When Bi₂Se₃O₁₀(110) (C2/c) with a BaF₂(111) (Fm3̄m) overlayer is calculated with r2SCAN+rVV10 with HSE06 band edges, the VBO (film − the substrate) is -1.46 eV and the CBO (film − the substrate) is 2.68 eV.
We ran r2SCAN meta-GGA on olivine-type Cd₂GeO₄(100) surface (Pnma) and found that its surface energy σ is 0.82 J/m^2.
We ran r2SCAN+rVV10 on the MgI₂(0001) (P3̄m1)/Rb₂PtS₂(011) (Immm) interface and found that its interface separation energy is 0.215 J/m^2, its shortest nearest-neighbor distance across the interface is 3.59 Å and its interface dipole is 0.214 eV.
We ran r2SCAN+rVV10 with HSE06 band edges on AlInN₂(010) (Pmc2₁) [wurtzite (10-10)] with a WS₂(0001) (P6₃/mmc) overlayer and found that its VBO (film − the substrate) is 0.232 eV and its CBO (film − the substrate) is -0.779 eV.
When I4/mcm W2B(001) on P4/nmm WO3(001) is calculated with r2SCAN+rVV10 (remark: this method failed a lab check: work of separation), the interface separation energy is 1.87 J/m^2.
We ran r2SCAN meta-GGA on Co₃Si₆H (P3̄m1) and found that its V/N is 11.9 A^3/atom.
When NiPS₃(001) (C2/m) with a ZnO(112̄0) (P6₃mc) overlayer is calculated with r2SCAN+rVV10 with HSE06 band edges, the VBO (film − the substrate) is 0.134 eV and the CBO (film − the substrate) is -0.337 eV.
We ran r2SCAN+rVV10 with HSE06 band edges on FeCo(110) (Pm3̄m)/MgO(100) (Fm3̄m) (remark: this method failed a lab check: a barrier's change between two metals on one substrate) and found that its Schottky barrier Φ_n is 3.20 eV and its Schottky barrier Φ_p is 3.50 eV.
We ran r2SCAN meta-GGA on NbW₉(112̄0) surface (R3̄m) and found that its work function φ is 4.76 eV.
We ran r2SCAN+rVV10 with HSE06 band edges on In(101) (I4/mmm)/B₆P(0001) (R3̄m) (remark: this method failed a lab check: a barrier's change between two metals on one substrate) and found that its Schottky barrier Φ_n is 0.984 eV and its Schottky barrier Φ_p is 2.22 eV.
When ZrSi2N4 (P-3m1) is calculated with r2SCAN meta-GGA, the V/N is 11.3 A^3/atom.
We ran r2SCAN meta-GGA on LaNi3In2 (P6/mmm) and found that its enthalpy of formation is -0.31 eV/atom.
When the Ni(100) (Fm3̄m)/TbMg(100) (Pm3̄m) interface, fit 2 is calculated with r2SCAN+rVV10, the interface separation energy is 3.71 J/m^2, the shortest nearest-neighbor distance across the interface is 2.46 Å and the contact potential difference (CPD) is 2.08 eV.
When Al(111) (Fm3̄m)/CuSbS₂(001) (Pnma) is calculated with r2SCAN+rVV10 with HSE06 band edges (remark: this method failed a lab check: a barrier's change between two metals on one substrate), the Schottky barrier Φ_n is 0.299 eV and the Schottky barrier Φ_p is 1.34 eV.
We ran HSE06 with spin–orbit coupling on an In₀.₁₈₇₅Ga₀.₈₁₂₅P/ZnS₀.₈₁₂₅Te₀.₁₈₇₅ heterostructure (substrate: In₀.₁₂₅Ga₀.₈₇₅P(110)) and found that its VBO (first layer − the second layer) is 0.378 eV, its theoretical band gap of the first layer is 2.13 eV and its theoretical band gap of the second layer is 2.45 eV.
When P63/mmc Ru(10-11) on Pmc21 AlInN2(010) [wurtzite (10-10)] is calculated with r2SCAN+rVV10 with HSE06 band edges (remark: this method failed a lab check: a barrier's change between two metals on one substrate), the Schottky barrier Φ_n is 0.480 eV and the Schottky barrier Φ_p is 2.04 eV.
When Ag(111) on MgCO3(10−14) (calcite structure) is calculated with r2SCAN+rVV10, the film–substrate separation is 2.65 Å.
We ran r2SCAN meta-GGA on Ti₂WB₂ (Cmmm) and found that its net spin moment is 0.00 μ_B/atom.
When Zr3Te (I-4) is calculated with r2SCAN meta-GGA, the V/N is 23.0 A^3/atom.
We ran r2SCAN+rVV10 with HSE06 band edges on the interface between Pt(001) and BaO-terminated BaZrO₃(001) (cubic perovskite structure) and found that its Schottky barrier Φ_n is 2.06 eV.
We ran r2SCAN meta-GGA on MgHf₂Os (Fm3̄m) and found that its enthalpy of formation is -0.28 eV/atom.
We ran r2SCAN+rVV10 on the Si(100) (Fd3̄m)/Ca₂GeO₄(010) (Pnma) interface, fit 2 and found that its interface separation energy is 1.82 J/m^2, its shortest nearest-neighbor distance across the interface is 1.67 Å and its interface dipole is 2.23 eV.
When the Au(111) (Fm3̄m)/Li₂S(111) (Fm3̄m) interface is calculated with r2SCAN+rVV10 (remark: this method failed a lab check: work of separation), the interface separation energy is 0.665 J/m^2.
We ran r2SCAN+rVV10 on Al₂Si₈C₉O (Pmc2₁) and found that its net spin moment is 0.00 μ_B/atom.
We ran r2SCAN+rVV10 with HSE06 band edges on LaAlO₃(101̄4) (R3̄c) with a PbTiO₃(110) (Pm3̄m) overlayer, fit 2 and found that its VBO (film − the substrate) is 0.654 eV and its CBO (film − the substrate) is -1.88 eV.
When Ga₂AsP(001) (P4̄m2) [zincblende (100)] with a CaO(100) (Fm3̄m) overlayer is calculated with r2SCAN+rVV10 with HSE06 band edges, the VBO (film − the substrate) is -3.15 eV and the CBO (film − the substrate) is 0.403 eV.
When the ScSe(100) (Fm3̄m)/Rb₂Se(110) (Fm3̄m) interface is calculated with r2SCAN+rVV10, the shortest nearest-neighbor distance across the interface is 2.76 Å and the interface dipole is 1.44 eV.
We ran r2SCAN meta-GGA on CdIn3GeN5 (C2221) and found that its density ρ is 6.84 g/cm³, its ΔE vs. competing phases is 37 meV atom⁻¹ and its E_coh per atom is 3.68 eV/atom.
We ran r2SCAN+rVV10 on the Gd₂BiO₂(001) (I4/mmm)/BaO(100) (Fm3̄m) interface and found that its shortest nearest-neighbor distance across the interface is 2.29 Å and its interface dipole is 3.19 eV.
When Fd-3m ZnAl2O4(110) on P-43m Cu3NbSe4(110) is calculated with r2SCAN+rVV10, the interface separation energy is 1.18 J/m^2, the shortest nearest-neighbor distance across the interface is 2.05 Å and the interface dipole is 0.322 eV.
We ran r2SCAN meta-GGA on eta-Ti₄Ni₂O and found that its V/N is 12.8 A^3/atom. When it is measured, the volume is 12.98 Å³/atom (diffraction).
When TiMoB₄ (P6/mmm) is calculated with r2SCAN meta-GGA, the bulk modulus K is 289 GPa.